Computed values

| formula | symmetry | case | theory | remark | result | measured |
|---|---|---|---|---|---|---|
| Sc₃Al₂InN₆ | C2/m | biaxially strained by -1.5% in the (001) plane | PBE0 | - | calculated lowest direct bandgap 2.632 eV | - |
| antimony(III) selenide | Pnma | - | PET-OMAD-S+D3(BJ) (machine-learned potential) | - | average volume per atom 24.6 Å3/atom | volume = 27.09 Å³/atom (diffraction) |
| CuAg2Sn | Fm-3m | - | SevenNet-l3i5 (machine-learned potential) | - | elastic stiffness constant C11 80.01 GPa; elastic stiffness constant C12 100.1 GPa; elastic stiffness constant C44 23.26 GPa | - |
| CaGa2P2 | P63/mmc | at 2 GPa | PBE | - | volume change -2.922 % | - |
| RbCuO | I4/mmm | started as I-4m2 | revPBE+D3(BJ) | - | energy relative to the I4/mmm phase 0.00 meV/atom | - |
| RhCoPt2 | C2/m | +2% uniaxial strain along [001], other dimensions held | PBEsol | - | mean distance to the closest neighbouring atom 2.665 angstrom; shortest Pt–neighbor distance in the first coordination shell 2.657 angstrom; distance from Pt to its farthest first-shell neighbor 2.757 angstrom | - |
| Ba₂Bi₂O₂Se₃ | C2/m | uniaxially strained by +0.75% along [010] | PBE | doubtful | hole conductivity effective mass (directional harmonic mean) 0.427 mₑ | - |
| CuMn₄FeS₈ | F4̄3m | - | LDA | - | average DOS within approximately ±0.4 eV of the Fermi level 0.689 states/eV per atom; spin polarisation in the vicinity of the Fermi level -8.51 %; maximum site-projected spin moment 2.192 μ_B | - |
| Y3GaO6 | Cmc21 | - | PBEsol | - | calculated lowest direct bandgap 3.862 eV | band gap = 5.49 eV (powder, UV-visible absorption) |
| Sb₂Al₃As₅ | R3m | - | LDA | - | average volume per atom 25.5 Å3/atom | - |
| VSn₂S₆ | - | atomically thin sheet | LDA | - | calculated band-gap energy 0.00 eV | - |
| TaC | R3m | - | revPBE | doubtful: it includes the strain energy of another functional's geometry | ΔH_f 0.23 eV/atom | TaC (Fm-3m): formation enthalpy = -144.1 kJ/mol (298 K) |
| zinc-blende gallium(III) arsenide | - | uniaxially strained by +3% along [110] | RPBE | - | average volume per atom 25.6 Å3/atom | unstrained GaAs (F-43m): volume = 22.59 Å³/atom (diffraction) |
| CuGaSn₂O₆ | Pmm2 | lattice fixed to that of CuInSn₂O₆ | HSE03 | - | calculated band-gap energy 0.00 eV | - |
| Zr₃HfO₈ | I4̄2m | - | PBEsol | - | average volume per atom 11.0 Å3/atom | - |
| Nb₃AsP₂ | Cm | Cm atomic arrangement with 25% mixed pairs | PET-MAD-S 1.6 (machine-learned potential) | - | G_H 97.39 GPa; E_Hill 244.1 GPa; Poisson's ratio (Hill) 0.253; longitudinal sound speed in the polycrystalline material 6.501 km/s; aggregate shear-wave velocity V_S 3.737 km/s; Debye temperature (elastic) 485.4 K | - |
| Hf₃Zr₄C₂N₅ | I4mm | biaxially strained by -0.8% in the (001) plane | PBEsol | - | perpendicular strain ε_⊥ along the (001) normal 0.346 % | - |
| TaVMoO8 | Cm | -4.5% biaxial strain in the (100) plane, other dimensions held | PET-OMat-S (machine-learned potential) | - | E_strained − E_unstrained 60.51 meV/atom; average of the two in-plane principal stresses (tension taken as positive) -18.00 GPa | - |
| pyrite copper disulfide | - | uniaxially strained by -2% along [111] | r2SCAN | - | average DOS within approximately ±0.4 eV of the Fermi level 0.496 states/eV per atom; E_strained − E_unstrained 2.720 meV/atom; uniaxial stress σ (positive in tension) -2.568 GPa | - |
| Cs₄ClBr₃ | Cmmm | biaxially strained by -1.5% in the (001) plane | PET-MAD-S 1.6 (machine-learned potential) | - | average volume per atom 38.2 Å3/atom | - |
| zirconium(IV) sulfide | - | atomically thin sheet | HSE06 | - | IP 7.04 eV | - |
| SrMg₂Bi₂ | P3̄m1 | uniaxially strained by -2.4% along [112̄0] | PBEsol | - | E_strained − E_unstrained 3.423 meV/atom; uniaxial stress σ (positive in tension) -1.396 GPa | - |
| TiWCu₃Ni₃ | Pmm2 | - | rSCAN | - | calculated band-gap energy 0.00 eV | - |
| InAlSb2 | R3m | at 8 GPa | revPBE | - | calculated lowest direct bandgap 1.152 eV | - |
| Ba₂HfZrO₆ | P4/mmm | - | PBE0@PBE | - | calculated lowest direct bandgap 6.093 eV | - |
| monoclinic hafnium dioxide | - | - | PBEsol | - | calculated band-gap energy 3.86 eV | band gap = 5.8 eV (monoclinic) |
| WMoO₆ | P4mm | biaxially strained by -1% in the (001) plane | MACE-MPA-0 (machine-learned potential) | - | average volume per atom 14.4 Å3/atom | - |
| Sn₃SiO₈ | Cmmm | - | GLLB-SC | - | calculated lowest direct bandgap 3.126 eV | - |
| MnP2GeS6 | - | sheet | PBE | - | net spin moment 0.50 Bohr magnetons per atom | - |
| AuIn | P3̄m1 | - | PBEsol | doubtful | average v_F 8.537 10⁵ m/s | - |
| PSe | P3̄m1 | uniaxially strained by +0.75% along [112̄0] | PET-OMat-S+D3(BJ) (machine-learned potential) | - | average volume per atom 19.5 Å3/atom | - |
| HfSSe | P3m1 | - | HSE06@PBE | - | calculated band-gap energy 1.36 eV | - |